* Ba2ZrTiO6 (space group P4/mmm): PBE elastic stiffness coefficient c33 286.6 GPa, elastic stiffness coefficient c44 97.91 GPa
* Be3HgO4 (space group I-42m): r2SCAN+rVV10 elastic stiffness coefficient c33 226.7 GPa, elastic stiffness coefficient c44 94.67 GPa, VRH Poisson's ratio 0.308, longitudinal acoustic velocity (polycrystalline average) 6.544 km/s, vt (polycrystal) 3.449 km/s, θD from the mean sound velocity 553.7 K
* ordered In0.5Ga0.5N (space group P-4m2): PBEsol elastic stiffness coefficient c33 220.1 GPa, elastic stiffness coefficient c44 105.0 GPa, VRH Poisson's ratio 0.298, empirical-model Hv 11.16 GPa, longitudinal acoustic velocity (polycrystalline average) 6.228 km/s, vt (polycrystal) 3.340 km/s
* 6H-zinc sulphide: r2SCAN elastic stiffness coefficient c33 147.5 GPa, elastic stiffness coefficient c44 30.60 GPa, VRH Poisson's ratio 0.303, longitudinal acoustic velocity (polycrystalline average) 5.521 km/s, vt (polycrystal) 2.936 km/s, θD from the mean sound velocity 362.4 K [measured: ZnS (F-43m): Poisson's ratio 0.28 (Cleartran grade), longitudinal speed of sound 5.4 km/s (from the elastic moduli and density), transverse speed of sound 2.776 km/s (295 K, Voigt-Reuss-Hill average of measured elastic constants); ZnS (phase not stated): Debye temperature 336 K]
* ScBi2FeO6 (space group R3): PBEsol (remark: not the ground state) elastic stiffness coefficient c33 136.2 GPa, elastic stiffness coefficient c44 39.86 GPa, highest spin magnetic moment among all atomic sites 3.682 Bohr magnetons, VRH Poisson's ratio 0.327, longitudinal acoustic velocity (polycrystalline average) 4.607 km/s, vt (polycrystal) 2.334 km/s
* WZ gallium arsenide: PBE elastic stiffness coefficient c33 136.7 GPa, elastic stiffness coefficient c44 31.65 GPa, VRH Poisson's ratio 0.240, empirical-model Hv 5.864 GPa, longitudinal acoustic velocity (polycrystalline average) 4.761 km/s, vt (polycrystal) 2.784 km/s [measured: GaAs (F-43m): Poisson's ratio 0.24, microindentation hardness 7.07 GPa, longitudinal speed of sound 5150 m/s, transverse speed of sound 3.35 km/s (300 K)]
* β-gallium selenide (space group P63/mmc): r2SCAN+D3(BJ)-ATM elastic stiffness coefficient c33 30.63 GPa, elastic stiffness coefficient c44 7.86 GPa, VRH Poisson's ratio 0.242
* wurtzite aluminum arsenide (space group P63mc): PBEsol elastic stiffness coefficient c33 146.8 GPa, elastic stiffness coefficient c44 30.96 GPa, VRH Poisson's ratio 0.277, empirical-model Hv 5.738 GPa, longitudinal acoustic velocity (polycrystalline average) 5.772 km/s, vt (polycrystal) 3.208 km/s [measured: AlAs (F-43m): longitudinal speed of sound 5.7 km/s (approximate, derived from GaAs/AlAs superlattice line frequencies with elastic model, along growth axis, Raman folded acoustic phonons); AlAs (sphalerite, F-43m): microindentation hardness 5 GPa (50 g load); AlAs (zincblende, F-43m): Poisson's ratio 0.3]
* NaCdP (space group P63mc): PBE+D3(BJ) elastic stiffness coefficient c33 36.51 GPa, elastic stiffness coefficient c44 7.97 GPa, VRH Poisson's ratio 0.275
* zinc iodide (ZnI2) (space group P42/nmc): LDA elastic stiffness coefficient c33 19.61 GPa, elastic stiffness coefficient c44 8.72 GPa, VRH Poisson's ratio 0.283
* rutile SnO2 (space group P42/mnm): PBE elastic stiffness coefficient c33 374.4 GPa, elastic stiffness coefficient c44 84.37 GPa, VRH Poisson's ratio 0.289, longitudinal acoustic velocity (polycrystalline average) 6.545 km/s, vt (polycrystal) 3.564 km/s, θD from the mean sound velocity 508.5 K [measured: C33 449.6 GPa (cassiterite (rutile structure), 298 K), C44 103.1 GPa (cassiterite (rutile structure), 298 K), Poisson's ratio 0.29 (298 K), longitudinal speed of sound 7.14 km/s (rutile, polycrystal), transverse speed of sound 3.75 km/s (polycrystal, ultrasonic), Debye temperature 563 K (rutile)]
* ordered MgSe0.5Te0.5 (space group R3m): PBEsol elastic stiffness coefficient c33 67.35 GPa, elastic stiffness coefficient c44 11.14 GPa, VRH Poisson's ratio 0.355, longitudinal acoustic velocity (polycrystalline average) 4.047 km/s, vt (polycrystal) 1.919 km/s, θD from the mean sound velocity 207.8 K
* α-cristobalite germania: PBE elastic stiffness coefficient c33 36.10 GPa, elastic stiffness coefficient c44 42.01 GPa, VRH Poisson's ratio 0.025, longitudinal acoustic velocity (polycrystalline average) 3.646 km/s, vt (polycrystal) 2.545 km/s, θD from the mean sound velocity 327.9 K [measured: GeO2 (amorphous): Poisson's ratio 0.192, Debye temperature 307 K (from elastic constants, sound velocities); GeO2 (rutile, P42/mnm): longitudinal speed of sound 8.56 km/s (298 K), transverse speed of sound 4.9 km/s (298 K)]
* CsTlTiCl6 (space group P3m1): PBEsol elastic stiffness coefficient c33 11.89 GPa, elastic stiffness coefficient c44 2.90 GPa, VRH Poisson's ratio 0.278, longitudinal acoustic velocity (polycrystalline average) 2.108 km/s, vt (polycrystal) 1.169 km/s, θD from the mean sound velocity 128.1 K
* sulfur (S) (space group P3121): PBE+D3(BJ) elastic stiffness coefficient c33 123.9 GPa, elastic stiffness coefficient c44 11.72 GPa, VRH Poisson's ratio 0.259 [measured: S (amorphous, glassy): Poisson's ratio 0.379 (273 K)]
* ReSTe (space group P63mc): vdW-DF elastic stiffness coefficient c33 25.08 GPa, elastic stiffness coefficient c44 4.77 GPa